r2SCAN predicts that rhombohedral CdMnS$_{2}$ (R3m) (remark: not the ground state) has a density ρ of 4.038 g/cm³, an average distance from each atom to its closest neighbor of 2.455 Å, a lattice constant a of 4.074 Å, a c-axis length of 19.87 Å and an average nearest-neighbor distance at the 4-coordinate S site of 2.493 Å.
LDA predicts that tetragonal TaMnNi$_{2}$ (P4/mmm) (remark: doubtful: it includes the strain energy of another functional's geometry) has a formation enthalpy of -0.23 eV per atom.
LDA gives In3Ga3PSb5 (Pmm2) a theoretical band gap of 0.00 eV.
r2SCAN+rVV10 gives trigonal RuCu$_{2}$Al$_{3}$ (P$\bar{3}$m1) a formation enthalpy of -0.43 eV per atom.
PET-OMat-S (machine-learned potential) predicts that trigonal PtTl$_{2}$F$_{6}$ (P$\bar{3}$m1) has an atomic volume of 17.8 A^3/atom.
r2SCAN gives B2 uranium monobismuthide a magnetic moment per atom of 1.54 μB/atom.
evGW0@r2SCAN predicts that C34H44 (P-1) (at 4.5 GPa) has a theoretical band gap of 2.89 eV.
PBEsol gives monoclinic Hf$_{2}$TaW$_{6}$ (C2/m) a bulk modulus B$_{0}$ of 244 GPa.
PBEsol gives trigonal Ga$_{4}$Al$_{2}$PSb$_{5}$ (P3m1) a formation enthalpy of -0.13 eV per atom.
rVV10 predicts that tetragonal C$_{24}$H$_{20}$Si (P$\bar{4}$2$_{1}$c) (+1% biaxial strain in the (110) plane) (remark: doubtful: the cell isn't fully relaxed) has an atomic volume of 9.6 A^3/atom. In the lab, unstrained C24H20Si (P-421c) shows a volume of 10.29 Å³/atom (293 K, diffraction).
LDA predicts that Cd5SnS5Se (Cm) (remark: doubtful) has a directionally averaged hole effective mass (harmonic mean) of 1.537 m_e.
mBEEF predicts that tetragonal NaClF (I4/mmm) (-1.6% biaxial strain in the (110) plane) has a directionally averaged hole effective mass (harmonic mean) of 1.896 m_e.